{"compound": "SrCd2As2", "space_group": "P-3m1, trigonal", "system": "(0001)-plane biaxial strain: +1.2%", "method": "GGA-PBEsol", "lattice constant a [Å]": 4.495, "lattice constant c [Å]": 7.275, "density [g/cm³]": 6.031, "mean distance to the nearest neighbour [Å]": 2.819, "shortest distance from As to its first shell of neighbours [Å]": 2.733, "longest distance from As to its first shell of neighbours [Å]": 3.162, "experimental value": "unstrained SrCd2As2 (P-3m1): a = 4.46, c = 7.42 Å"}
{"compound": "In2SeS", "space_group": "Pm, monoclinic", "system": "(001)-plane biaxial strain: +2.4%", "method": "PBE+D3(BJ)", "lattice constant a [Å]": 7.016, "lattice constant b [Å]": 4.054, "lattice constant c [Å]": 16.21, "density [g/cm³]": 4.956, "mean distance to the nearest neighbour [Å]": 2.605, "shortest distance from S to its first shell of neighbours [Å]": 2.559}
{"compound": "β-Ga2O3", "system": "under uniaxial strain of +1% in the [010] direction", "method": "GGA-PBE", "lattice constant a [Å]": 12.40, "lattice constant b [Å]": 3.118, "lattice constant c [Å]": 5.886, "density [g/cm³]": 5.632, "mean distance to the nearest neighbour [Å]": 1.891, "shortest distance from Ga to its first shell of neighbours [Å]": 1.860, "experimental value": "Ga2O3 (monoclinic beta, C2/m): a = 12.21, b = 3.04, c = 5.8 Å (on the paper's own axes); unstrained Ga2O3 (beta, C2/m): density 5.88 g/cm³"}
{"compound": "cubic Ti3Sb", "method": "GGA-PBE", "lattice constant a [Å]": 5.221, "density [g/cm³]": 6.194, "mean distance to the nearest neighbour [Å]": 2.687, "shortest distance from Ti to its first shell of neighbours [Å]": 2.610, "longest distance from Ti to its first shell of neighbours [Å]": 3.197, "experimental value": "a = 5.217 Å (A15)"}
{"compound": "Hf3ZrTiN5", "space_group": "Imm2", "system": "+0.75% biaxial strain in the (001) plane", "method": "r²SCAN", "lattice constant a [Å]": 3.194, "lattice constant b [Å]": 4.520, "lattice constant c [Å]": 15.79, "density [g/cm³]": 10.85, "mean distance to the nearest neighbour [Å]": 2.225, "shortest distance from Zr to its first shell of neighbours [Å]": 2.252}
{"compound": "MnSnNP", "space_group": "P3m1, trigonal", "system": "under uniaxial strain of -0.5% in the [1-100] direction", "method": "GGA-PBEsol", "lattice constant a [Å]": 3.310, "lattice constant c [Å]": 6.727, "density [g/cm³]": 5.669, "mean distance to the nearest neighbour [Å]": 2.035, "shortest distance from P to its first shell of neighbours [Å]": 2.192, "longest distance from P to its first shell of neighbours [Å]": 2.193}
{"compound": "Li6MgCl8 Suzuki phase", "method": "GGA-PBEsol", "lattice constant a [Å]": 10.21, "density [g/cm³]": 2.185, "mean distance to the nearest neighbour [Å]": 2.518}
{"compound": "Ca3ScNiO6", "space_group": "R-3c", "method": "PBE+U", "lattice constant a [Å]": 9.274, "lattice constant c [Å]": 10.70}
{"compound": "ZrVW", "space_group": "Imma, orthorhombic", "system": "(010)-plane biaxial strain: -1.2%", "method": "GGA-PBE", "lattice constant a [Å]": 5.246, "lattice constant b [Å]": 5.400, "lattice constant c [Å]": 7.390, "density [g/cm³]": 10.34, "mean distance to the nearest neighbour [Å]": 2.776, "shortest distance from Zr to its first shell of neighbours [Å]": 3.067}
{"compound": "VFeSi", "space_group": "Pnma, orthorhombic", "method": "GGA-PBE", "lattice constant a [Å]": 5.858, "lattice constant b [Å]": 3.666, "lattice constant c [Å]": 6.798}
{"compound": "SnPbSi2Ge4", "space_group": "Fmm2", "system": "-3% biaxial strain in the (001) plane", "method": "GGA-PBEsol", "lattice constant a [Å]": 8.014, "lattice constant b [Å]": 8.068, "lattice constant c [Å]": 12.14, "density [g/cm³]": 5.691, "mean distance to the nearest neighbour [Å]": 2.473, "shortest distance from Pb to its first shell of neighbours [Å]": 2.610}
{"compound": "In2GaAlSb4", "space_group": "P3m1, trigonal", "system": "(0001)-plane biaxial strain: +2.4%", "method": "GGA-PBEsol", "lattice constant a [Å]": 4.571, "lattice constant c [Å]": 14.52, "density [g/cm³]": 5.141, "mean distance to the nearest neighbour [Å]": 2.739, "shortest distance from Ga to its first shell of neighbours [Å]": 2.669, "longest distance from Ga to its first shell of neighbours [Å]": 2.750}
{"compound": "gamma-Si3N4", "space_group": "Fd-3m, cubic", "system": "P = 4.5 GPa", "method": "GGA-PBEsol", "lattice constant a [Å]": 7.710, "density [g/cm³]": 4.066, "mean distance to the nearest neighbour [Å]": 1.798, "shortest distance from N to its first shell of neighbours [Å]": 1.768, "longest distance from N to its first shell of neighbours [Å]": 1.872, "change in volume [%]": -1.404, "experimental value": "Si3N4 (cubic spinel (c-Si3N4), Fd-3m) at ambient pressure: a = 7.732 Å (0 K, synchrotron x-ray powder diffraction); Si3N4 (cubic spinel, Fd-3m) at ambient pressure: density 4 g/cm³ (X-ray density, X-ray diffraction)"}
{"compound": "ScGe2SbTe5", "space_group": "P3m1, trigonal", "system": "(0001)-plane biaxial strain: -1.6%", "method": "rVV10", "lattice constant a [Å]": 4.216, "lattice constant c [Å]": 17.51, "density [g/cm³]": 5.855, "mean distance to the nearest neighbour [Å]": 2.946, "shortest distance from Te to its first shell of neighbours [Å]": 2.909, "longest distance from Te to its first shell of neighbours [Å]": 3.161}
{"compound": "Fe3CoPdNi", "space_group": "Amm2", "system": "+0.75% uniaxial strain along [001]", "method": "GGA-PBEsol", "lattice constant a [Å]": 3.556, "lattice constant b [Å]": 3.626, "lattice constant c [Å]": 10.83, "density [g/cm³]": 9.312, "mean distance to the nearest neighbour [Å]": 2.486, "shortest distance from Pd to its first shell of neighbours [Å]": 2.540}
{"compound": "MgZnTe2", "space_group": "P3m1, trigonal", "system": "(0001)-plane biaxial strain: -1.6%", "method": "GGA-PBEsol", "lattice constant a [Å]": 4.330, "lattice constant c [Å]": 7.383, "density [g/cm³]": 4.777, "mean distance to the nearest neighbour [Å]": 2.657, "shortest distance from Te to its first shell of neighbours [Å]": 2.628, "longest distance from Te to its first shell of neighbours [Å]": 2.794}